Zr3W2 (I4/mmm, tetragonal) by OFR2 => electronic DOS in a window of about ±0.2 eV centered on the Fermi energy 1.480 states/eV per atom
ZrB12 (Fm-3m) by r2SCAN-L => cell volume per atom 7.8 Å³/atom; vs expt.: volume = 7.81 Å³/atom (140 K, diffraction)
Sb2S3 (R-3c) by DFT (r2SCAN) => formation energy from the elements -0.22 eV/atom; vs expt.: Sb2S3 (amorphous): formation enthalpy = -147 kJ/mol, or -0.305 eV/atom (298 K)
Ti4Ru3Al (Pmmm, orthorhombic) by DFT (LDA) (remark: doubtful: it includes the strain energy of another functional's geometry) => formation energy from the elements -0.65 eV/atom